[r²SCAN+rVV10] SnS2 [R-3m] (remark: without LO-TO splitting): highest optical phonon frequency at Γ = 345 1/cm [observed: SnS2 (P-3m1): highest zone-centre phonon = 339 cm⁻¹ (single crystal, room-temperature far-infrared reflectivity)]
[r²SCAN+U and HSE06] NiTi(PO4)2 [P21/m]: static dielectric constant = 9.0
[r²SCAN+U] SrFeTeO6 [C2]: rms displacement of Sr along the a axis at 298 K = 0.096 angstrom, root mean square displacement (RMSD) of Sr along the crystallographic b axis at 298 K = 0.101 angstrom, rms thermal displacement of Sr atoms parallel to c at 298 K = 0.079 angstrom, rms displacement of Fe along the a axis at 298 K = 0.072 angstrom, root mean square displacement (RMSD) of Fe along the crystallographic b axis at 298 K = 0.068 angstrom, rms thermal displacement of Fe atoms parallel to c at 298 K = 0.090 angstrom
[DFT (r2SCAN)] LaNi2Si [R-3m]: √⟨u²⟩ per Cartesian component for La at 298 K = 0.101 angstrom, √⟨u²⟩ per Cartesian component for Ni at 298 K = 0.089 angstrom, √⟨u²⟩ per Cartesian component for Si at 298 K = 0.089 angstrom